Calculated properties

[r2SCAN meta-GGA] L12 FePd3 [Pm-3m], Pb substituting for Pd, 1 in 24: ΔE_sub = 0.37 eV
[HSE06 hybrid DFT] Ag2PdSn [P-6m2], Li substituting for Pd, 1 in 9 (remark: doubtful): electronic DOS in a window of about ±0.4 eV centered on the Fermi energy = 0.340 states/eV per atom
[DFT (PBEsol)] Y2Sc4As3Te3 [P-1]: formation energy = -1.42 eV/atom
[DFT-LDA] (11-20) CdHg3S2Te2 surface [R3m], t_film = 6.6 Å: ionization potential = 5.46 eV
[DFT (PBEsol)] Ti2V2C3 [C2/m]: cell volume per atom = 10.5 Å³ per atom
[HSE06 hybrid DFT] CoNiPt2 [P-1] (remark: doubtful: it includes the strain energy of another functional's geometry): mixing energy relative to NiPt and CoPt in the C2/m structure = -22.60 meV atom⁻¹
[HSE06 hybrid DFT] Li2MnF5 [C2/c], point defect v_F^× (next to 2 Li and 1 Mn), simulation box of 32 atoms: calculated max. energy gap near EF = 2.752 eV, calculated E_gap (HOMO-LUMO) = 2.752 eV, total magnetic moment per cell = 1 μ_B, max. atomic spin moment ms = 4.291 μ_B
[r2SCAN meta-GGA] Fe2ZnGa [P4/mmm]: cell parameter a = 3.648 Å, c lattice constant = 3.845 Å
[rVV10] Sc3Cu [Immm]: electronic DOS in a window of about ±0.2 eV centered on the Fermi energy = 1.250 states/eV per atom, mean magnitude of the group velocity on the Fermi surface = 2.016 10⁵ m/s
[rVV10] WMoS3Se [Cm], sheet, 2 layers (remark: doubtful): ionization potential = 5.79 eV
[revTPSS] Yb3Si5 [P31m]: electronic DOS in a window of about ±0.4 eV centered on the Fermi energy = 0.383 states/eV per atom
[HISS] ordered WS1.5Te0.5 [P2/m], 2D sheet, layer count 1: calculated VBM–CBM gap = 2.24 eV
[PET-OMat-S (machine-learned potential)] InAl3As2Sb2 [Cm]: formation energy = -0.23 eV/atom
[r2SCAN meta-GGA] RhAu8 [I4/mmm]: cell volume per atom = 17.1 Å³ per atom
[HSE06 hybrid DFT] Nb2MoCN2 [P3m1], point defect v_C^×, 24-atom supercell, referenced to the pure elements (remark: doubtful: it includes the strain energy of another functional's geometry): energy of formation = 3.20 eV
[WC] (11-20) ordered InTe0.5Se0.5 surface [R-3m], t_film = 6.4 Å: workfunction = 4.55 eV
[SCAN] Cd2Hg3SeTe4 [C2] (remark: doubtful: it includes the strain energy of another functional's geometry): formation energy = -0.31 eV/atom
[r2SCAN+SOC] (101) Nb2Cu surface [I4/mcm], t_film = 5.7 Å: electronic DOS in a window of about ±0.2 eV centered on the Fermi energy = 1.121 states/eV per atom
[r2SCAN meta-GGA] Zn2Pt19Ag15 [P1], close pair: electronic DOS in a window of about ±0.4 eV centered on the Fermi energy = 0.651 states/eV per atom
[sX-LDA] skippenite (Bi2Se2Te), point defect Li_Bi, substituted fraction x = 1/14: calculated max. energy gap near EF = 1.127 eV [measured: undoped Bi2Se2Te (alloy, R-3m): band gap = 0.25 eV (ARPES at 10-80 K)]
[r2SCAN meta-GGA] PtIn2, (101) thin film, thickness: approx. 11 Å (remark: doubtful): electronic DOS in a window of about ±0.2 eV centered on the Fermi energy = 0.450 states/eV per atom
[HSE06 hybrid DFT] (101) Hf5PtZn4 surface [P4/mmm], t_film = 9.7 Å: workfunction = 4.14 eV
[GFN1-xTB (tight binding)] SiC [Cm], point defect P_Si (site 7 of 7), x_P = 7.14%: electronic DOS in a window of about ±0.4 eV centered on the Fermi energy = 0.104 states/eV per atom
[r2SCAN+SOC] Sc4IrAl3 [Pmmm], neutral Al vacancy (next to 6 Al and 8 Sc), 32-atom cell, from the pure elements: energy of formation = 1.82 eV
[HISS] MoCu [P4/mmm], (110) surface, 3.6 Å film: workfunction = 4.31 eV
[optPBE-vdW] BaMgBi2O5 [Immm]: average electron effective mass = 0.34 m0
[r2SCAN+SOC] ordered GaAs0.5Sb0.5 [P21]: electronic DOS in a window of about ±0.2 eV centered on the Fermi energy = 0.362 states/eV per atom
[HSEsol] Ta2PtNiCu2Al2 [P-4m2]: cell volume per atom = 13.9 Å³ per atom
[DFT (PBEsol)] K3Sb2 [C2/c] (remark: without LO-TO splitting): highest Γ-point phonon frequency = 178 1/cm
[DFT (PBEsol)] CaYPd5Si2 [P4/mmm]: electronic DOS in a window of about ±0.4 eV centered on the Fermi energy = 0.460 states/eV per atom
[r2SCAN meta-GGA] Ra2YOsO6 [Fm-3m], Cs substituting for Ra, 1 in 8 (remark: not the ground state): total magnetic moment per cell = 11 μ_B, max. atomic spin moment ms = 1.461 μ_B
[PET-OMat-S (machine-learned potential)] TmVO4 [I41/a] (remark: without LO-TO splitting): highest Γ-point phonon frequency = 805 1/cm [measured: TmVO4 (I41/amd): highest zone-centre phonon = 894 cm⁻¹ (Raman)]